| Formula | Symmetry | System | Method | Volume per atom [Å3/atom] | measured |
|---|---|---|---|---|---|
| CaLuGaSi | Amm2 | - | PET-MAD-S 1.6 (machine-learned potential) | 22.6 | - |
| CuAlSTe | Cc | - | DFT (LDA) | 21.8 | - |
| HgHfBr6 | R-3 | - | DFT (LDA) | 27.1 | - |
| CaMnSi₂O₆ | R3̄ | -3% uniaxial strain along [11-20] | DFT (PBEsol) | 12.4 | unstrained CaMnSi2O6 (C2/c): volume = 11.65 Å³/atom (diffraction) |
| CuGa₂AsSeS | C222₁ | - | r2SCAN+D3(BJ) | 20.7 | - |
| C15 TaV₂ | - | -0.8% biaxial strain in the (111) plane | DFT (PBEsol) | 14.5 | unstrained TaV2 (Fd-3m): volume = 15.29 Å³/atom (diffraction) |
| D022 vanadium trialuminide | - | - | DFT (PBEsol) | 14.4 | - |
| Sn2CN4 | Aea2 | +2.4% uniaxial strain along [001] | DFT (r2SCAN) | 19.4 | - |